Calculations on the (0001) surface of α-quartz germanium dioxide (space group P3_121, #152) (film thickness 5.7 Å) with PET-OMAD-S (machine-learned potential) yield a surface energy per unit area of 1.71 J/m2.
Calculations on LuCoMnSi2 (space group I-4m2) with PET-OMat-S (machine-learned potential) yield an E_form of -0.70 eV/atom.
Calculations on ordered Hf0.5Ti0.5Si2 (space group P2_1/m, #11) with GGA-PBE yield a computed band gap of 0.00 eV.
Calculations on Al3Ga2ScN6 (space group C2/m, #12) with PET-MAD-S 1.6 (machine-learned potential) yield a volume per atom of 9.1 Å3/atom.
Calculations on neutral antisite vanadium on the Mo sublattice in VMoS4 (space group P-6m2, #187) (24-atom cell, chemical potentials of the pure elements) with GGA-PBE (remark: doubtful: it includes the strain energy of another functional's geometry) yield an E_f of 0.11 eV.
With GGA-PBE, we obtain for a 2D sheet of orthorhombic germanium monosulfide (space group Pnma, #62) (2-layer slab) an electron affinity of 3.42 eV. As measured, GeS (Pnma) has an electron affinity of 4.11 eV (photoemission ionisation energy minus band gap).
Calculations on TaV5N6 (space group P-62m) with r²SCAN+rVV10 (remark: doubtful: it includes the strain energy of another functional's geometry) yield an E_form of -1.33 eV/atom.
Calculations on the (110) surface of InBi (space group F-43m) (7.3 Å film) with GGA-PBE yield an ionization potential of 4.16 eV.
With BLYP, we obtain for a neutral v_Nb center in WNbO4 (space group P-6m2, #187) (24-atom cell, chemical potentials of the pure elements) (remark: doubtful: it includes the strain energy of another functional's geometry) an E_f of 2.02 eV.
Calculations on P substituting for C (site 3 of 6) in TaSi5C6 (space group P3m1) (1 in 24) with GGA-PBE yield a substitution energy of 1.50 eV.
With GGA-PBEsol, we obtain for chalcopyrite CuGaS2 (space group I-42d) a highest zone-center phonon frequency of the computed cell of 355.2 cm-1.
Calculations on the (11-20) surface of Zn2HgTe3 (space group P3m1, #156) (film thickness 6.6 Å) with GGA-PBEsol yield an electron affinity of 3.77 eV.
Calculations on the (11-20) surface of ordered Ga0.75Al0.25As (space group P3m1, #156) (film thickness 8.1 Å) with PBE0@PBE yield an ionization potential of 5.98 eV.
With MACE-MPA-0 (machine-learned potential), we obtain for LiCuIn4 (space group I422) a VRH shear modulus G of 10.56 GPa, a Young's modulus E in the Hill approximation of 29.22 GPa, an elastic stiffness constant C11 of 61.21 GPa, an elastic stiffness constant C12 of 39.32 GPa, an elastic stiffness constant C13 of 31.08 GPa and an elastic stiffness constant C33 of 54.64 GPa.
With GGA-PBEsol, we obtain for a neutral v_N center (5-fold site) in Ca3BN3 (space group P4/mmm, #123) (28-atom cell, chemical potentials of the pure elements) (remark: doubtful: it includes the strain energy of another functional's geometry) an E_f of 4.11 eV.
Calculations on Zn6Se3TeS2 (space group P2, #3) with GGA-PBEsol yield a volume per atom of 20.0 Å3/atom.